Crystal & Symmetry & System & Theory & Result & measured \\
\hline
wolframite-type gallium tantalate & - & platinum-for-gallium substitution (Pt_{Ga}), 12.5% Pt & HSE06 & lattice constant a 4.602 Å; b 5.614 Å; c-axis length 4.983 Å; mean distance between the dopant and its 6 nearest neighbours 2.075 Å; volumetric strain based on volume per atom 1.295 % & - \\
La8As5P & I-4 & neutral La vacancy (3-fold site), 28-atom cell, from the pure elements & PET-OMAD-S (machine-learned potential) & energy of formation 1.87 eV & - \\
hexagonal palladium monotelluride & - & - & PBEsol & atomic volume 21.2 Å³/atom & volume 21.17 Å³/atom (diffraction) \\
ZrNb5C5 & P-1 & hafnium-for-niobium substitution (Hf_{Nb}) (site 2 of 3), 1 in 15 & PBEsol & D(E) averaged from about 0.4 eV below to about 0.4 eV above E_F 0.376 states/eV per atom & - \\